DFT results

Mo2W3Ta2 (C2/m, no. 12) was studied in r²SCAN, where its a equals 4.547 Å, its unit-cell parameter b equals 3.184 Å and its cell parameter along the c axis equals 15.95 Å.

Within HSE06, MgRb2Cl2I2 (100) (I4/mmm, no. 139) (d_slab = 10.2 Å) is found to have an electron affinity of 1.82 eV.

Within revTPSS, Sc substituting for Zn in InGaZnO4 (R3m) (1 in 4) (remark: doubtful: it includes the strain energy of another functional's geometry) is found to have a ΔE_sub of -4.01 eV.

Within LDA, HfGa2CdO6 (10-10) (P-3m1, no. 164) (d_slab = 11.9 Å) (remark: doubtful: it includes the strain energy of another functional's geometry) is found to have a surface formation energy of 0.85 J/m2.

Within r²SCAN, a neutral V-on-W antisite in WTi2VC4 (R-3m) (32-atom cell) is found to have a DOS near E_F (about ±0.4 eV) of 0.376 states/eV per atom.

Cd substituting for W in scheelite-type BaWO4 (I41/a) (1 in 8) was studied in PBEsol, where its net spin magnetic moment per cell equals 4 Bohr magnetons.

Within LDA, a neutral silver-on-lanthanum antisite defect in AgLaMgSi2 (I-4m2, no. 119) (supercell size: 25 atoms, reference: pure elements) (remark: doubtful: it includes the strain energy of another functional's geometry) is found to have an energy of formation of 3.60 eV.

In the lab, GeSe (orthorhombic (GeS-type, Pnma)) shows an ionisation energy of 5.47 eV (photoemission). Within HSE06, a two-dimensional (2D) nanosheet of GeSe (R-3m, no. 166) (1 monolayer) (remark: doubtful) is found to have an E_vac − E_VBM of 6.14 eV.

Within LDA, the (010) surface of Cd2HgTe3 (Imm2) (13.8 Å film) is found to have an electron affinity of 4.42 eV.

In5PAs2Sb2 (I-4m2, no. 119) was studied in LDA (remark: doubtful: it includes the strain energy of another functional's geometry), where its heat of formation equals -0.14 eV atom⁻¹.

Sn2Sr3GeF18 (Immm, no. 71) was studied in mBEEF (remark: doubtful: it includes the strain energy of another functional's geometry), where its heat of formation equals -3.30 eV atom⁻¹.

An oxygen atom occupying a fluorine lattice site (2-fold site) in Zn2SiF8 (C2/m, no. 12) (1 in every 24 substituted) was studied in PBEsol, where its ΔE_sub equals 3.50 eV.